First-principles data

ilmenite-type SnCaO₃, biaxially strained by -1.5% in the (0001) plane by PBEsol → volume 13.2 Å³ per atom; vs experiment: unstrained SnCaO3 (R-3): volume 13.29 Å³/atom (diffraction)
In₆Se₃S₂ (space group R3̄m, No. 166) by BEEF-vdW → density of states within about 0.4 eV of the Fermi level 0.213 states/eV per atom
CaNi₂Ga intermetallic (space group P6₃/mmc, No. 194) by PBEsol → elastic constant C33 94.38 GPa, elastic constant C44 18.11 GPa, Poisson's ratio (Hill average) 0.293, longitudinal speed of sound in a polycrystal 4.669 km/s, transverse speed of sound in a polycrystal 2.527 km/s, elastic Debye temperature 324.1 K
ZnCu2SiTe3S (space group Pc) by PBEsol+D3(BJ) → electron effective mass 0.13 electron masses
W₂NiAg intermetallic (space group Pmm2, No. 25), at a pressure of 4 GPa by MACE-MPA-0 (machine-learned potential) → volume 14.7 Å³ per atom
ZrTe2 (space group R-3m) by r2SCAN+D3(BJ) (remark: doubtful: the average over energy may be far from the value at the Fermi level itself, and can even change the other way) → density of states within about 0.2 eV of the Fermi level 0.214 states/eV per atom
Li₂N₂C₂SO (space group Pm, No. 6) by TASK (remark: doubtful) → electron effective mass 1.07 electron masses
titanium niobium aluminum carbide TiNb₂AlC₃ (space group R3m, No. 160) by PBEsol → density of states within about 0.2 eV of the Fermi level 0.618 states/eV per atom
ordered TaW₀.₈Mo₀.₂ (space group P4/mmm, No. 123), +3% [110] uniaxial strain, lateral dimensions fixed by WC → density of states within about 0.2 eV of the Fermi level 0.710 states/eV per atom
BaTi4O9 (space group Pmmn) by GW (G0W0 from PBE) → theoretical smallest direct gap 4.811 eV
ScPt₂Au intermetallic (space group P4/mmm, No. 123) by r2SCAN → density 16.03 g/cm³, mean distance to the nearest neighbour 2.832 Å, lattice constant a 4.086 Å, lattice constant c 3.921 Å, mean distance from the Au site to its 12 nearest neighbours 2.851 Å
stannite Cu2CdSnSe4 (space group I-42m), -1% uniaxial strain along [100] by BEEF-vdW → theoretical band gap 0.00 eV; vs experiment: unstrained Cu2CdSnSe4 (stannite, I-42m): band gap 0.94 eV (direct)
epsilon-TeI₄, under uniaxial strain of +2.25% in the [001] direction by LDA (remark: doubtful) → hole mass (harmonic mean over directions) 1.340 m_e
strontium lead telluride SrPb₂Te₃ (space group Immm, No. 71) by LDA → electron effective mass 0.14 electron masses
UCa₂P₂O₁₀ (space group C2/m, No. 12) by r2SCAN → density 4.649 g/cm³, mean distance to the nearest neighbour 1.686 Å, lattice constant a 11.72 Å, lattice constant b 5.512 Å, lattice constant c 6.315 Å, β of the conventional cell 108.9 °
Te₂SeSO₈ (space group Cm, No. 8), under uniaxial strain of +1% in the [010] direction by GLLB-SC → electron effective mass 0.61 electron masses
barium lead ruthenium oxide Ba₂PbRu₃O₉ (space group R3̄m, No. 166) by PBEsol → formation energy -1.63 eV per atom
AgYTeSe (space group P2/m, No. 10) by r2SCAN → lattice constant a 6.958 Å, lattice constant b 4.259 Å, lattice constant c 7.276 Å, density 6.221 g/cm³, mean distance to the nearest neighbour 2.846 Å, β of the conventional cell 93.01 °
CdMg4S3Te2 (space group Imm2) by HLE17 → electron effective mass 0.30 electron masses
ScZrN (space group P-6m2) by PET-MAD-S 1.6 (machine-learned potential) → formation energy -1.39 eV per atom
C₆H₆Ga₂F₂O₄ (space group P1̄, No. 2) by r2SCAN+D3(BJ) (remark: doubtful) → hole mass (harmonic mean over directions) 1.895 m_e
montroydite (HgO) (space group Pnma, No. 62) by r2SCAN+D3(BJ) → lattice constant a 6.687 Å, lattice constant b 5.492 Å, lattice constant c 3.535 Å, density 11.09 g/cm³, mean distance to the nearest neighbour 2.057 Å, shortest distance from O to its first shell of neighbours 2.057 Å; vs experiment: a = 6.612, b = 5.52, c = 3.521 Å (on the paper's own axes), density 11.1 g/cm³ (red, orthorhombic, 298 K)
Hf₃Ti₂In₃ intermetallic (space group Immm, No. 71), +1.2% shear deformation between [001] and [100] by PET-MAD-S 1.6 (machine-learned potential) → energy relative to the unstrained cell 0.488 meV/atom, shear stress 0.671 GPa
cotunnite-type SnCl2 (space group Pnma), started as P21/c by r2SCAN+rVV10 → energy relative to the Pnma structure 0.01 meV/atom
tantalum zirconium selenide TaZrSe₂ (space group P6₃/mmc, No. 194) by rev-vdW-DF2 → volume 21.7 Å³ per atom
Pd₂AgCu₃ intermetallic (space group I4/mmm, No. 139), I4/mmm ordering, 67% unlike pairs by HSE06 (remark: doubtful: it includes the strain energy of another functional's geometry) → formation energy -0.16 eV per atom
potassium lithium tin chloride KLiSn₄Cl₁₀ (space group I422, No. 97), at a pressure of 4.5 GPa by PBEsol → volume 21.8 Å³ per atom
Bi₃ScSe₂Te₄ (space group Imm2, No. 44) by PET-MAD-S 1.6 (machine-learned potential) → lowest optical phonon at the zone centre (negative if imaginary) -55.10 cm⁻¹
Sr₂NI (space group R3̄m, No. 166) by HSE06 → electron effective mass 0.25 electron masses
LaPbPSe (space group R3m, No. 160) by r2SCAN → volume 29.2 Å³ per atom
hafnium niobium phosphide HfNb₂P (space group Cmcm, No. 63), biaxially strained by +3% in the (001) plane by PBEsol → volume 17.6 Å³ per atom
lutetium zirconium silicide LuZrSi₂ (space group Amm2, No. 38), in the YLuSi₂ lattice by HSE06 → theoretical band gap 0.00 eV